Calculations on Cs3Bi2I6Cl3 in P-3m1 (on the r2SCAN+rVV10 structure) with HSE06 yield a calculated band gap of 2.65 eV. As measured, Cs3Bi2I6Cl3 (P-3m1) has a band gap of 2.07 eV.

Calculations on zinc-blende gallium arsenide in F$\bar{4}$3m, No. 216 with OFR2 yield a long-wavelength transverse optical (TO) phonon frequency of 266 cm-1. In experiments on it, the zone-centre TO phonon is 8.06 THz (cubic).

Calculations on PdGd in Cmcm, No. 63 with BEEF-vdW (remark: in its own antiferromagnetic order) yield a magnetic moment per atom of 0.00 μB per atom.

With PBE+D3, we obtain for fluorite-type cobalt disilicide a volume of 12.4 Å3/atom. Experiment gives it a volume of 12.87 Å³/atom (diffraction).